First-principles data

According to hybrid DFT (HSE06), MgSb2O6 in P-31m has an E_form of -1.8 eV per atom. In the lab, MgSb2O6 (P42/mnm) shows a formation enthalpy of -1.996 eV per atom (at 298 K, from the Gibbs energy and entropy).

At the DFT-PBEsol level, In5P2As3 in No. 119 shows an E_form of -0.2 eV per atom.

According to DFT-PBEsol, Sc3Ni2Ag in P4/mmm has an E_form of -0.4 eV per atom.

According to rev-vdW-DF2, HfSbS4 in C2/m has an E_form of -1.0 eV per atom.

At the MACE-MPA-0 (machine-learned potential) level, the iridium cobalt nickel silicide IrCoNiSi6 in No. 44 shows an E_form of -0.5 eV per atom.

According to DFT (r2SCAN), La3Te2S2 in No. 12 has an E_form of -2.1 eV per atom.

According to LAK, Y6RuO12 in R-3 (remark: doubtful: it includes the strain energy of another functional's geometry) has an E_form of -3.4 eV per atom.

According to hybrid DFT (HSE06), Zn5In2O8 in I-4m2 has an E_form of -1.4 eV per atom.